First-principles data

At the rVV10 level, Zr2IrNi3Si4 (space group P-4m2) (+1% biaxial strain in the (001) plane) shows an average DOS within approximately ±0.2 eV of the Fermi level of 0.394 states/eV per atom. At the GGA-PBEsol level, Ba2Sr4TiO8 (space group I4/mmm) shows an atomic volume of 17.7 A^3/atom. In experiments on Ga2O3 (C2/m), the volume is 10.44 Å³/atom (273 K, diffraction). At the MACE-MPA-0 (machine-learned potential) level, Ga2O3 (space group Ia-3) shows an atomic volume of 10.3 A^3/atom. At the PET-OMat-S (machine-learned potential) level, PdNi3 (space group I4/mmm) shows an atomic volume of 12.0 A^3/atom. According to r²SCAN, LiIrSi2O6 (space group R3) has a ρ of 6.813 g/cm³, a mean NN distance of 1.795 Å, a lattice parameter a of 4.852 Å, a cell length c of 12.60 Å and an average distance from the Si site to its 6 nearest neighbors of 1.835 Å. At the GGA-PBEsol level, At2 Zn1 (space group I4̄2d, No. 122) shows a softest optical mode frequency at q = 0 (negative if unstable) of 29.62 cm-1, a mean high-frequency relative permittivity of 5.828 and a direction-averaged n(0) of 2.414. At the HSE level, Br1 P1 Pb1 Sr1 (space group R3m, No. 160) (ε_[11̄00] = +0.5%, uniaxial) shows a calculated lowest direct band-gap energy E_dir of 1.981 eV. According to r²SCAN, Sr2Mn3Sb2O2 (space group I4/mmm) (spins alternating (100) planes) has a ρ of 5.684 g/cm³ and a mean NN distance of 2.503 Å. According to MS-PBEl, Bi1 Cu2 (space group P6₃/mmc, No. 194) has a formation energy per atom of 0.35 eV atom⁻¹. According to GGA-PBEsol, Fe1 Ga2 Ti2 (space group P4/mbm, No. 127) (+1.5% (001) biaxial strain) has a net magnetization of 0.18 Bohr magnetons per atom. At the HSEsol level, Ag2 P4 Pb3 Zn2 (space group P3̄m1, No. 164) shows a calculated band gap E_g of 0.00 eV. At the GGA-PBEsol level, Co1 Ga4 Sc5 (space group P4/mmm, No. 123) (-3% biaxial strain in (001), no Poisson relaxation) (remark: doubtful) shows a ΔE vs. the undeformed cell of 21.85 meV per atom.